Simulation summary

Compound; Symmetry; Functional; Atomic volume [Å3/atom]; measured
Al2BAs3; I-4m2; PBEsol; 19.6; -
BCo2; I4/mcm; HSEsol; 8.4; volume 8.85 Å³/atom (diffraction)